First-principles data

| Formula | Space group | System | Theory | Result | measured |
|---|---|---|---|---|---|
| cubic NiZrF$_{6}$ (nickel zirconium fluoride) | Fm$\bar{3}$m | +1.5% isotropic strain within the (001) plane | HSE06 hybrid DFT | maximum atom-resolved spin moment 1.824 Bohr magnetons; E(ε) − E(0) 4.836 meV atom⁻¹; half-trace of the in-plane stress tensor (compression negative) 3.053 GPa | - |
| trigonal HfVPtS$_{6}$ (hafnium vanadium platinum sulfide) | P3m1 | - | HSE06 hybrid DFT | maximum atom-resolved spin moment 1.186 Bohr magnetons | - |
| monoclinic Ba$_{2}$CuNiO$_{4}$ (barium copper nickel oxide) | C2/m | (001) biaxial strain, ε$_{∥}$ = -3%, ε$_{⊥}$ = 0 | DFT (PBEsol) | maximum atom-resolved spin moment 0.478 Bohr magnetons; E(ε) − E(0) 20.86 meV atom⁻¹; half-trace of the in-plane stress tensor (compression negative) -7.772 GPa | - |
| monoclinic Cr1 O6 Sb1 Sr2 | C2/m | - | LDA+U | maximum atom-resolved spin moment 2.779 Bohr magnetons | Cr1 O6 Sb1 Sr2 (P-1): ordered moment 2.368 μB (for Cr, 2 K, neutron powder diffraction) |
| CuSeO3 | P-1 | on the lattice of AgSeO3 | rVV10 | maximum atom-resolved spin moment 0.573 Bohr magnetons | CuSeO3 (P21/c): ordered moment 0.73 μB (for Cu, the larger of two copper sites' moments, at 1.5 K, by neutron diffraction, on a powder and a single crystal) |
| Sr2Mn2OTe2F2 | I4/mmm | -1.5% uniaxial strain along [110] | r2SCAN meta-GGA | maximum atom-resolved spin moment 4.128 Bohr magnetons; E(ε) − E(0) 1.417 meV atom⁻¹; uniaxial stress (+ tensile, − compressive) -1.498 GPa | - |
| tetragonal F1 Pr1 S1 | P4/nmm | - | r2SCAN meta-GGA | maximum atom-resolved spin moment 1.865 Bohr magnetons | - |
| Rb2MnCl5Br | I4mm | - | HSE06 hybrid DFT | maximum atom-resolved spin moment 3.364 Bohr magnetons | - |